C8H8N2O2 (P-1): theory against experiment

Volume
- calculated, r2SCAN+rVV10: 8.45 Å³/atom
- lab: 9.05 Å³/atom (293 K, diffraction)